{"formula": "iron", "sg": "No. 139", "experiment": "Fe (Im-3m): volume 11.78 Å³/atom (diffraction)", "xc": "EAM (force field)", "remark": "doubtful", "volume per atom [A^3/atom]": 11.9}
{"formula": "NbSi3C4", "sg": "No. 156", "xc": "PW91", "volume per atom [A^3/atom]": 11.4}
{"formula": "ordered Ta0.25Nb0.75Co2", "sg": "No. 160", "case": "+3% biaxial strain parallel to (0001)", "xc": "CHGNet 0.3.0 (machine-learned potential)", "volume per atom [A^3/atom]": 13.0}
{"formula": "MnFeNi4O8", "sg": "No. 216", "xc": "PBE+U", "volume per atom [A^3/atom]": 10.5}
{"formula": "Y2ScAlN4", "sg": "P2/m", "xc": "PBEsol", "volume per atom [A^3/atom]": 12.1}
{"formula": "Na2CoFeF6", "sg": "C2/m", "xc": "CHGNet 0.3.0 (machine-learned potential)", "volume per atom [A^3/atom]": 12.2}
{"formula": "NbWSe4", "sg": "No. 164", "xc": "GFN1-xTB (tight binding)", "volume per atom [A^3/atom]": 18.3}
{"formula": "In2GaAlN4", "sg": "P3m1", "case": "P3m1 order with 10% unlike pairs", "xc": "GFN1-xTB (tight binding)", "volume per atom [A^3/atom]": 15.0}
{"formula": "LiNiAs2O7", "sg": "P21", "xc": "PBE+U", "volume per atom [A^3/atom]": 13.0}
{"formula": "HfAu3", "sg": "R-3m", "xc": "PET-OMat-S (machine-learned potential)", "volume per atom [A^3/atom]": 18.7}
{"formula": "rhombohedral potassium niobate", "case": "+1.6% biaxial strain parallel to (0001)", "experiment": "unstrained KNbO3 (P4mm): volume 12.98 Å³/atom (diffraction)", "xc": "r²SCAN", "volume per atom [A^3/atom]": 13.3}
{"formula": "L12 Pt3In", "sg": "Pm-3m", "experiment": "volume 15.86 Å³/atom (diffraction)", "xc": "LDA", "volume per atom [A^3/atom]": 15.5}
{"formula": "griceite (lithium fluoride)", "experiment": "volume 8.17 Å³/atom (diffraction)", "xc": "r²SCAN", "volume per atom [A^3/atom]": 8.2}
{"formula": "silica", "sg": "No. 1", "experiment": "volume 14.74 Å³/atom (diffraction)", "xc": "PBE+D3(BJ)", "volume per atom [A^3/atom]": 17.0}
{"formula": "Ge2Si4C", "sg": "Cm", "case": "-3% biaxial strain in the (010) plane", "xc": "PET-OMAD-S (machine-learned potential)", "volume per atom [A^3/atom]": 16.7}
{"formula": "Cu5FBr4", "sg": "No. 139", "case": "under 3 GPa", "xc": "GFN1-xTB (tight binding)", "volume per atom [A^3/atom]": 18.7}
{"formula": "wurtzite-derived magnesium germanium nitride", "xc": "PBEsol+D3", "volume per atom [A^3/atom]": 11.9}
{"formula": "ordered WSe0.25S1.75", "sg": "No. 8", "xc": "PET-OMat-S+D3(BJ) (machine-learned potential)", "volume per atom [A^3/atom]": 17.9}
{"formula": "CuCo2MnGe2", "sg": "P-3m1", "xc": "PBEsol", "volume per atom [A^3/atom]": 12.0}
{"formula": "Ti3Pt3GeSi2", "sg": "P-6", "xc": "MACE-MPA-0+D3(BJ) (machine-learned potential)", "volume per atom [A^3/atom]": 14.6}
{"formula": "MgCdGe2O6", "sg": "R3", "case": "at 6 GPa", "xc": "SevenNet-l3i5 (machine-learned potential)", "volume per atom [A^3/atom]": 10.5}
{"formula": "PtReS4", "sg": "P2/m", "xc": "rev-vdW-DF2", "volume per atom [A^3/atom]": 18.0}
{"formula": "W2MoVS8", "sg": "No. 25", "xc": "LDA", "volume per atom [A^3/atom]": 16.6}
{"formula": "ordered Mg0.5Zn0.5O", "sg": "No. 156", "case": "+3% biaxial strain parallel to (0001)", "xc": "PBE", "volume per atom [A^3/atom]": 12.5}
{"formula": "FeRuCo2Ni2", "sg": "Pm", "case": "+2% uniaxial strain along [010]", "xc": "PBE", "volume per atom [A^3/atom]": 11.7}
{"formula": "lead titanate", "sg": "No. 38", "case": "+0.75% biaxial strain parallel to (001)", "experiment": "unstrained PbTiO3 (P4mm): volume 12.63 Å³/atom (diffraction)", "xc": "SevenNet-l3i5 (machine-learned potential)", "volume per atom [A^3/atom]": 13.2}
{"formula": "Na3Cl2I", "sg": "No. 164", "xc": "LDA", "volume per atom [A^3/atom]": 23.7}
{"formula": "GeSi2", "sg": "No. 164", "case": "-2.4% biaxial strain parallel to (0001)", "xc": "PBEsol", "volume per atom [A^3/atom]": 20.2}
{"formula": "BC2N", "sg": "No. 25", "case": "uniaxial strain ε = +4.5% along [010]", "xc": "PET-OMat-S (machine-learned potential)", "volume per atom [A^3/atom]": 6.2}
{"formula": "CoPdSi4", "sg": "No. 141", "xc": "MACE-MPA-0 (machine-learned potential)", "volume per atom [A^3/atom]": 14.4}
{"formula": "ordered HfS0.5SeTe0.5", "sg": "No. 156", "case": "-2.4% biaxial strain parallel to (0001)", "xc": "PBE+D3(BJ)", "volume per atom [A^3/atom]": 23.6}
{"formula": "ordered Zr0.25Ti0.75Si", "sg": "No. 36", "xc": "r²SCAN", "volume per atom [A^3/atom]": 15.6}